Calculated properties

LDA run on Ba3Al3SiGe2 (space group R32) finished: electronic density of states near the Fermi level (within about 0.2 eV) = 0.580 states/eV per atom
WC run on rutile TiO2 (space group P42/mnm) finished: volume = 10 A^3/atom [measured: volume 10.41 Å³/atom (diffraction)]
WC run on L12 NbZn3 (space group Pm-3m) finished: electronic density of states near the Fermi level (within about 0.2 eV) = 0.338 states/eV per atom, ⟨v_F⟩ = 5.556 10⁵ m/s, Hill-averaged shear modulus G_H = 86.49 GPa, E_VRH = 216.5 GPa, second-order elastic constant C11 = 222.9 GPa, second-order elastic constant C12 = 106.2 GPa
HSE06 run on Al2AsSb (space group P-4m2), -1% strain applied along the [100] axis finished: calculated direct gap E_g,dir = 1.355 eV
r2SCAN run on HgZnS2 (space group P63mc), +1.6% strain applied along the [11-20] axis finished: volume = 23 A^3/atom
PET-OMat-S (machine-learned potential) run on Al5BN3P3 (space group Cm), pressurized to 12 GPa finished: volume = 12 A^3/atom
PBE run on NaPt3Al (space group P6/mmm), -1% strain applied along the [0001] axis (remark: doubtful) finished: electronic density of states near the Fermi level (within about 0.2 eV) = 0.330 states/eV per atom
LAK run on TiCrCN (space group R3m) (remark: not the ground state) finished: net spin moment = 0.6 Bohr magnetons per atom
PET-OMat-S+D3(BJ) (machine-learned potential) run on GeSSe (space group P3m1) finished: formation energy from the elements = -0.2 eV atom⁻¹
r2SCAN run on Mg2Cd3Te5 (space group R3m), -1% strain applied along the [0001] axis finished: volume = 34 A^3/atom
r2SCAN run on FeCoPtNi (space group Pmmm), +2% strain applied along the [010] axis finished: net spin moment = 1.5 Bohr magnetons per atom [measured: unstrained Fe0.25Co0.25Ni0.25Pt0.25 (alloy, Fm-3m): saturation moment per atom 1.456 μB (50 K, isothermal magnetization curve)]
PBEsol run on ScAlN2 (space group Cm), uniaxial ε_[001] = +3%, ε_⊥ = 0 finished: calculated E_g = 2.9 eV
PBEsol run on Fe3Co2Ni2 (space group Cm), +1.5% biaxial strain in the (010) plane finished: net spin moment = 1.8 Bohr magnetons per atom
r2SCAN run on ZrTaCN (space group P4/mmm) finished: elastic Debye temperature θ_D = 614.0 K
WC run on Zr4PtZn (space group C2/m), +1% strain applied along the [100] axis finished: electronic density of states near the Fermi level (within about 0.2 eV) = 0.694 states/eV per atom
PBE+U run on CsMnAuF6 (space group Imma) finished: a-axis length = 7.664 Å, length of lattice vector b = 7.957 Å, c lattice constant = 10.64 Å
SevenNet-0 (machine-learned potential) run on Pb2ZrTiO6 (space group P4mm) finished: energy relative to the Pmm2 phase = -9.29 meV per atom
PBE run on InGa4AsSb4 (space group R3m), +1% biaxial strain in the (11-20) plane, other dimensions held finished: mean NN distance = 2.671 Å, distance from gallium to the closest atom in its first coordination shell = 2.516 Å, maximum first-shell Ga–neighbour separation r_max = 2.717 Å
r2SCAN run on WMoO6 (space group Cmcm), Cmcm site ordering, fraction of unlike pairs = 67% (remark: doubtful: it includes the strain energy of another functional's geometry) finished: formation energy from the elements = -2.2 eV atom⁻¹
MACE-MPA-0 (machine-learned potential) run on KCuHgI4 (space group P222) finished: lowest zone-center optical phonon frequency (negative if imaginary) = 25.99 1/cm
TPSS run on Ge5Si6 (space group C2/c), pressurized to 6 GPa finished: electronic density of states near the Fermi level (within about 0.4 eV) = 0.389 states/eV per atom
r2SCAN run on Cs2K3AgO2Te (space group P-4m2) finished: volume = 34 A^3/atom
GFN1-xTB (tight binding) run on SiGe7 (space group P-43m), -0.8% biaxial strain in the (111) plane (remark: without LO-TO splitting) finished: maximum zone-center phonon frequency (no LO-TO splitting) = 316 1/cm
MACE-MPA-0 (machine-learned potential) run on SrCaCo2O4 (space group I4/mmm), +0.75% isotropic strain within the (110) plane finished: volume = 13 A^3/atom
GW (G₀W₀@PBE) run on HfSSe (space group P3m1) finished: calculated E_g = 1.3 eV
PET-OMat-S (machine-learned potential) run on TiTaAlC (space group P-3m1), -1.5% isotropic strain within the (0001) plane finished: volume = 14 A^3/atom
r2SCAN run on MoSTe, sheet finished: calculated direct gap E_g,dir = 1.466 eV
RPBE run on Sc3AlO6 (space group R3) finished: formation energy from the elements = -3.2 eV atom⁻¹
r2SCAN+rVV10 run on Ba2CoWO6 (space group Fm-3m), +0.75% isotropic strain within the (001) plane finished: electron spin polarization in an energy window around E_F = -100 %, highest spin moment of any atom = 2.706 μB [measured: unstrained Ba2CoWO6 (cubic double perovskite, rock-salt ordered, Fm-3m): ordered moment 2 μB (powder, for Co, 2 K, neutron diffraction)]
RPBE run on NaFeSn (space group P63/mmc) (remark: not the ground state) finished: net spin moment = 0.9 Bohr magnetons per atom
PBE+D3 run on Sn3S5Se (space group P3m1), -1% uniaxial strain along [11-20] finished: volume = 24 A^3/atom
RPBE run on BN, sheet finished: calculated E_g = 4.5 eV